Crystal; Symmetry; System; Method; Remark; Result; measured
Cu2PdCo4Ni; #123; -; HSE06; -; magnetic moment 1.1 μ_B/atom; -
Sc3Si2; #127; nickel incorporated on the silicon sublattice (NiSi), substitution level 1/12; r2SCAN; -; density of electronic states g(E) within roughly 0.4 eV on either side of the Fermi level 0.796 states/eV per atom; -
ordered Ba0.25Ca0.75Se; #194; neutral selenium vacancy defect (VSe) (next to 3 Ba and 3 Ca), 48-atom host supercell; r2SCAN; -; "mean outward relaxation of the nearest neighbours around the defect -0.007 Å; maximum host-atom displacement Δr_max 0.022 Å"; -
CrPt7; #225; -; r2SCAN+rVV10; -; "density of electronic states g(E) within roughly 0.4 eV on either side of the Fermi level 1.215 states/eV per atom; spin polarization P close to the Fermi level 24.07 %; maximum spin magnetic moment on a single atom 3.418 μ_B"; -
SrMg4; I4/m; (110) surface, 5.1 Å film; HISS; -; work function Φ 3.6 eV; -
InGa2Al2N5; #44; neutral indium-on-aluminum antisite defect (InAl), 30-atom host supercell; r2SCAN; -; "calculated largest spacing between adjacent energy levels near the Fermi level 2.046 eV; calculated E_LUMO − E_HOMO 2.046 eV"; -
Zr6Ti12O; #166; -; MGGAC; -; density of electronic states g(E) within roughly 0.4 eV on either side of the Fermi level 0.917 states/eV per atom; -
VInGa3; #166; -; PBEsol+DMFT; -; calculated band gap Eg 0.0 eV; -
Cs5F4Cl; #12; -; LDA; -; electron band mass 1.37 m_0; -
anticotunnite Mg2Si (010); -; d_slab = 10.4 Å; vdW-DF2; -; density of electronic states g(E) within roughly 0.2 eV on either side of the Fermi level 0.217 states/eV per atom; -
NaN3; R-3m; (10-10) surface, 7.4 Å film; HSE06; -; surface formation energy 0.4 J/m²; -
TaNi4Al5 (110); #123; d_slab = 8.0 Å; r2SCAN; doubtful; density of electronic states g(E) within roughly 0.2 eV on either side of the Fermi level 0.582 states/eV per atom; -
PdSe6I2; #2; -; r2SCAN+D3(BJ)-ATM; -; electron band mass 0.62 m_0; -
Mg6S4TeSe; P1; -; PBEsol; -; formation energy per atom -1.3 eV atom⁻¹; -
CdZnSSe; #25; -; HSE06; -; "calculated largest spacing between adjacent energy levels near the Fermi level 2.034 eV; calculated E_LUMO − E_HOMO 2.034 eV"; Cd0.5Zn0.5S0.5Se0.5 (wurtzite, P63mc): band gap 2.43 eV (film, 300 K, optical transmission)
Fe4Pt; #87; -; PBEsol+DMFT; -; calculated band gap Eg 0.0 eV; -